When ZnGeP2 (I-42d) is measured, the highest zone-centre phonon is 399 cm⁻¹ (optical phonon spectroscopy).
Q: What does r2SCAN+rVV10 give for chalcopyrite-type ZnGeP2 (remark: without LO-TO splitting)?
A: The top optical phonon is 398 cm-1.

Experiment gives CuSO4 (Pnma) a = 8.39, b = 6.69, c = 4.83 Å (diffraction, on the paper's own axes).
Q: What does RPBE give for CuSO4 in Pnma (remark: it relaxed far from the starting structure)?
A: The lattice constant a is 8.191 Å, the lattice constant b is 7.226 Å and the lattice constant c is 5.479 Å.

Q: What does SCAN give for defect chalcopyrite Ga2HgS4 in I-4?
A: The energy of formation is -0.6 eV/atom.

Q: What does LAK give for Li2WO6Te in P2_1/c?
A: The lattice constant a is 5.443 Å, the lattice constant b is 13.161 Å, the lattice constant c is 8.528 Å and the cell angle β is 124.61 degrees.

In the lab, KHF2 (I4/mcm) shows a highest zone-centre phonon of 1450 cm⁻¹ (infrared absorption between 90 and 293 K).
Q: What does rev-vdW-DF2 give for α-KHF2 (remark: without LO-TO splitting)?
A: The top optical phonon is 1461 cm-1.

Experiment gives Fe2B (I4/mcm) a = 5.11 Å (body-centered tetragonal).
Q: What does RPBE give for tetragonal Fe2B in I4/mcm?
A: The lattice constant a is 5.097 Å and the lattice constant c is 4.273 Å.

Task: estimate the r2SCANh result for CoB in Pnma.
Answer: spin moment of Co 0.00 μB

Task: estimate the revPBE result for GaGd4SbS9 in Aea2.
Answer: energy of formation -1.5 eV/atom